DFT results

MgNaPtSn (No. 216)
functional: r2SCAN meta-GGA
volume: 18 Å³ per atom

TaS2I2 (P-1)
functional: HSE06+D3
volume: 27 Å³ per atom

BaRu₂Si₂ (No. 139)
functional: DFT (PBE)
volume: 21 Å³ per atom

BaNdAgS3 (Cmcm)
functional: r²SCAN+rVV10
volume: 25 Å³ per atom

NbRhSn (No. 216)
functional: r²SCAN+rVV10
volume: 19 Å³ per atom
expt.: volume = 19.21 Å³/atom (diffraction)

GdHI (No. 187)
functional: r2SCAN meta-GGA
volume: 22 Å³ per atom

GaAlSeS2 (R-3m)
functional: optB86b-vdW
volume: 21 Å³ per atom

PPtRa (No. 187)
functional: r2SCAN meta-GGA
volume: 26 Å³ per atom